Calculations on MnGa$_2$S$_4$ in Pna2$_1$ with r²SCAN yield a mean atomic volume of 21.8 Å³ per atom. In experiments on MnGa2S4 (C2/c), the volume is 20.77 Å³/atom (diffraction). With r²SCAN, we obtain for Co$_2$InSe$_3$ in I$\bar{4}$m2 a mean atomic volume of 23.4 Å³ per atom. With r²SCAN+U, we obtain for K2CoPdF6 in P4/mbm a mean atomic volume of 14.3 Å³ per atom. Calculations on La$_2$SiO$_4$Se in P2/c with GGA-PBE yield a mean atomic volume of 16.6 Å³ per atom.